First-principles data

1. SrCo₂ZrO₆ (space group P4/mmm), P = 12 GPa: PW91+U calculated band gap E_g 1.08 eV
2. lacunar spinel V₄GaS₈ (space group F-43m): SCAN net magnetization 0.38 μB per atom [measured: saturation moment per atom 0.062 μB]
3. Ba₂ScNbO₆ (space group P4/mmm), (001) in-plane biaxial strain of -1%: optB88-vdW calculated band gap E_g 0.55 eV
4. Ag₂InGaS₄ (space group I-4), under uniaxial strain of -1.6% in the [001] direction: PBE volume per atom 23.6 Å³/atom
5. Pb₂WMoO₈ (space group I-4): optB88-vdW hole effective mass (harmonic mean over directions) 1.562 mₑ
6. MgZnTe₂ (space group P3m1): MACE-MPA-0 (machine-learned potential) volume per atom 32.2 Å³/atom
7. MgCdZn2O4 (space group Pm): mBJ (remark: doubtful) hole effective mass (harmonic mean over directions) 1.401 mₑ
8. Ba2BiTaO6 (space group R-3): r²SCAN+rVV10 (remark: doubtful: it includes the strain energy of another functional's geometry) enthalpy of formation -2.88 eV per atom
9. LiAgCl₂ (space group R-3m), under uniaxial strain of -1.6% in the [1-100] direction: SevenNet-l3i5 (machine-learned potential) wavenumber of the lowest-lying optical phonon at the Brillouin zone centre (negative if imaginary) 63.25 cm⁻¹
10. Mo₄Se₃Te₅ (space group Pm): PBE electronic DOS in a window of about ±0.4 eV centered on the Fermi energy 0.341 states/eV per atom
11. Al2TeSe, sheet: PBE0@PBE calculated band gap E_g 3.22 eV
12. BiBr₃ (space group P6₃22), (0001) in-plane biaxial strain of -1.5%: rev-vdW-DF2 hole effective mass (harmonic mean over directions) 3.881 mₑ, strain energy per atom 1.692 meV atom⁻¹, mean in-plane stress (negative in compression) -0.545 GPa
13. Si2GeO6 (space group C2), +3.6% biaxial strain in the (001) plane: PBEsol a-axis lattice constant 8.968 Å, b-axis length 5.099 Å, unit cell dimension c 5.448 Å, density 2.997 g/cm^3, avg. NN distance r_NN 1.651 Å, shortest Ge–neighbor distance in the first coordination shell 1.760 Å
14. Bi₂Sb₂Se₃Te₃ (space group Cm), P = 1.5 GPa: PBE+D3(BJ) maximum first-shell bond length around bismuth 3.226 Å, dilatation ΔV/V -3.404 %
15. AlB₂N₃ (space group P3m1), P = 1 GPa: rev-vdW-DF2 a-axis lattice constant 2.642 Å, unit cell dimension c 16.28 Å, density 3.058 g/cm^3, avg. NN distance r_NN 1.619 Å, shortest N–neighbor distance in the first coordination shell 1.525 Å, maximum first-shell bond length around nitrogen 1.857 Å
16. InN: AM05 volume per atom 15.5 Å³/atom [measured: volume 15.39 Å³/atom (diffraction)]
17. Pb₅SnO₆, 2D slab: r2SCAN (remark: doubtful) ionization potential 4.33 eV
18. tetragonal rutile SnO₂, under uniaxial strain of +1% in the [001] direction: SevenNet-l3i5+D3(BJ) (machine-learned potential) volume per atom 12.4 Å³/atom [measured: unstrained SnO2 (P42/mnm): volume 11.91 Å³/atom (diffraction)]
19. Ti₂MnFe (space group P4/mmm), (001) in-plane biaxial strain of +2.25%: r2SCAN (remark: doubtful) electronic DOS in a window of about ±0.2 eV centered on the Fermi energy 0.726 states/eV per atom, avg. Fermi velocity v_F 3.622 10⁵ m/s, electron spin polarization in an energy window around E_F -53.89 %, largest local magnetic moment (spin contribution) 1.785 μB
20. La₄LuSc₃O₁₂ (space group P-1): PBE0 calculated band gap E_g 6.62 eV
21. La₂YScO₆ (space group Pm): SevenNet-l3i5 (machine-learned potential) modulus of rigidity (Hill average) 22.92 GPa, modulus of elasticity (Hill average) 59.59 GPa
22. In4TiAlAs5P (space group Cm): PBE net magnetization 0.08 μB per atom
23. wurtzite GaAs (space group P63mc): HSE06 calculated band gap E_g 1.40 eV [measured: GaAs (phase not stated): band gap 1.4 eV (n+ layer, rounded value)]
24. NiAs₂ (space group C2/c), uniaxial ε_[001] = +3%, ε_⊥ = 0: PBEsol (remark: without LO-TO splitting) maximum zone-center phonon frequency (no LO-TO splitting) 298 cm⁻¹
25. SiC7 (space group P-43m), +2.4% biaxial strain in the (001) plane: PBE wavenumber of the lowest-lying optical phonon at the Brillouin zone centre (negative if imaginary) 518.2 cm⁻¹
26. CuCr₂S₂Te₂ (space group Cm), (100) in-plane biaxial strain of -0.75%: PBEsol maximum first-shell bond length around copper 2.539 Å, strain along the (100) plane normal 0.782 %
27. AlB2-type HfB₂ (space group P6/mmm), (0001) in-plane biaxial strain of +0.8%: PBEsol strain along the (0001) plane normal -0.449 %
28. MgLu2S4 (space group Fd-3m), +2.4% biaxial strain in the (001) plane: PET-OMat-S (machine-learned potential) strain energy per atom 6.266 meV atom⁻¹, mean in-plane stress (negative in compression) 1.766 GPa
29. 1T-PtS₂, in the PtSe₂ lattice: rev-vdW-DF2 wavenumber of the lowest-lying optical phonon at the Brillouin zone centre (negative if imaginary) 246.2 cm⁻¹
30. Hg4Zn4S7Se (space group P3m1): PBE volume per atom 23.8 Å³/atom
31. WMoS₂Se₂ (space group P3m1), under uniaxial strain of +1% in the [11-20] direction: GFN1-xTB (tight binding) volume per atom 18.2 Å³/atom
32. CoNi₃SiGe₃ (space group Pm), under +2.25% shear between [100] and [010]: PBEsol avg. NN distance r_NN 2.301 Å, shortest Co–neighbor distance in the first coordination shell 2.302 Å, maximum first-shell bond length around cobalt 2.793 Å